Computed values

compound & space group & system & method & remark & result & experimental value \\
\hline
Ga6P4AsSb & P3m1 & - & LDA & doubtful: it includes the strain energy of another functional's geometry & E$_{f}$ -0.28 eV/atom & - \\
Sc$_{2}$CdIn & Fm$\bar{3}$m & - & HSE & - & E$_{f}$ -0.44 eV/atom & - \\
Rb$_{2}$SrMgSb$_{2}$ & P$\bar{4}$m2 & - & AK13 & - & conduction-band effective mass 0.39 m_0 & - \\
Mg3ZnO4 & Cmmm & - & revTPSS & doubtful: it includes the strain energy of another functional's geometry & E$_{f}$ -2.43 eV/atom & - \\
ordered Rb$_{0.8}$K$_{0.2}$H & R$\bar{3}$m & (0001) in-plane biaxial strain of -2% & BEEF-vdW & - & V/N 26.8 Å3/atom & - \\
SrMgCu2 & R-3m & - & HISS & - & calculated band gap 0.00 eV & - \\
scandium vanadate (ScVO$_{4}$) & P2/c & pressurized to 3 GPa & GGA-PBEsol & - & minimum optical phonon frequency ω$_{min}$ at the Γ point (imaginary modes negative) 124.3 cm^-1; ε$_{∞}$ (isotropic average) 6.769; direction-averaged n(0) 2.602 & - \\
Rb$_{2}$AuF$_{5}$ & P4/mmm & - & PBEsol+SOC & - & calculated direct band gap 0.244 eV & - \\
ZrSn2Se6 & R-3 & on the lattice of TiSn2Se6 & rVV10 & - & mean NN distance 2.742 angstrom; average nearest-neighbor distance at the 6-coordinate Zr site 2.732 angstrom & - \\
GaAl$_{3}$As$_{2}$BiSb & Cm & - & r²SCAN & - & V/N 26.6 Å3/atom & - \\
Sc$_{4}$PAsBi$_{2}$ & P2/m & pressurized to 0.5 GPa & LDA & - & D(E) averaged from about 0.2 eV below to about 0.2 eV above E$_{F}$ 0.323 states/eV per atom & - \\
K$_{2}$AcSbTe$_{4}$ & P2/m & - & BLYP & - & V/N 42.4 Å3/atom & - \\
BeCu$_{2}$BrCl$_{3}$ & Cm & (010) in-plane biaxial strain of -1.6% & GGA-PBEsol & - & total energy per atom referenced to zero strain 1.785 meV per atom; mean in-plane stress σ$_{∥}$ (positive = tensile) -0.891 GPa & - \\
Sn5Pb4Si3 & P3m1 & on the lattice of Sn5Ge4Si3 & GGA-PBEsol & - & D(E) averaged from about 0.4 eV below to about 0.4 eV above E$_{F}$ 0.206 states/eV per atom & - \\
GaAlO$_{3}$ & R3m & - & rev-vdW-DF2 & without LO-TO splitting & highest-frequency Γ mode without LO–TO splitting 716 cm^-1 & - \\
L10 VPt & - & (100) in-plane biaxial strain of +3% & vdW-DF2 & - & calculated band gap 0.00 eV & - \\
InGa$_{4}$PSb$_{4}$ & I$\bar{4}$ & - & PBEsol+D3(BJ) & doubtful: the gap is so narrow that the bands may be crossed or inverted & calculated band gap 0.12 eV & - \\
platinum(II) sulfide (PtS) & P4$_{2}$/m & (001) in-plane biaxial strain of +1.5% & r²SCAN & - & V/N 17.5 Å3/atom & unstrained PtS (P42/mmc): volume = 18.36 Å³/atom (diffraction) \\
ordered MgS$_{0.6}$Se$_{0.4}$ & Cm & (001) in-plane biaxial strain of +1.2% & LDA & - & V/N 23.4 Å3/atom & - \\
Na$_{2}$HgTe$_{2}$ & I4/mmm & - & rMGGAC & - & calculated direct band gap 1.975 eV & - \\
Mg$_{3}$PdAl$_{3}$Ge$_{2}$ & P$\bar{6}$2m & - & PET-MAD-S 1.6 (machine-learned potential) & - & minimum optical phonon frequency ω$_{min}$ at the Γ point (imaginary modes negative) 101.0 cm^-1 & - \\
Al$_{3}$BN$_{3}$P & P3m1 & same cell size and shape as Ga$_{3}$BN$_{3}$P & HSE & - & calculated direct band gap 2.033 eV & - \\
Rb$_{2}$CdBr$_{4}$ & I4/mmm & - & HSE & - & minimum optical phonon frequency ω$_{min}$ at the Γ point (imaginary modes negative) 19.37 cm^-1 & - \\
NaLiMgTe2 & I-4m2 & - & LDA & - & conduction-band effective mass 0.17 m_0 & - \\
Cd4SbAsCl2 & I-4 & - & GGA-PBEsol & - & calculated direct band gap 0.503 eV & - \\
Hf$_{2}$GaN & P6$_{3}$/mmc & - & HISS & - & elastic stiffness coefficient c$_{33}$ 314.3 GPa; elastic stiffness coefficient c$_{44}$ 134.6 GPa; Hill-averaged Poisson ratio 0.218; v$_{L}$ (polycrystal) 5.396 km/s; polycrystalline transverse sound velocity 3.242 km/s; Debye temperature derived from elastic moduli 430.1 K & - \\
Cu3Au-type PtCu$_{3}$ & - & pressurized to 3 GPa & r²SCAN & - & calculated band gap 0.00 eV & PtCu3 (ordered L1_2, Pm-3m) at ambient pressure: band gap = 0 eV (metallic, no gap) \\
InAl2As2Sb & Pm & on the lattice of GaAl2As2Sb & HSE & without LO-TO splitting & highest-frequency Γ mode without LO–TO splitting 386 cm^-1 & - \\
PbSbTe$_{3}$ & P2$_{1}$/m & - & HSE12+SOC & - & D(E) averaged from about 0.2 eV below to about 0.2 eV above E$_{F}$ 0.454 states/eV per atom & - \\
Pd$_{2}$PtAu & P4/mmm & same cell size and shape as Pd$_{2}$CoAu & PBEsol+SOC & - & D(E) averaged from about 0.2 eV below to about 0.2 eV above E$_{F}$ 1.248 states/eV per atom & - \\
TaCoRh & C2/m & - & optB86b-vdW & - & D(E) averaged from about 0.2 eV below to about 0.2 eV above E$_{F}$ 0.761 states/eV per atom & - \\
Zr$_{2}$Sn$_{3}$S$_{4}$Se$_{6}$ & P3m1 & - & r2SCAN+rVV10 & - & calculated direct band gap 1.051 eV & - \\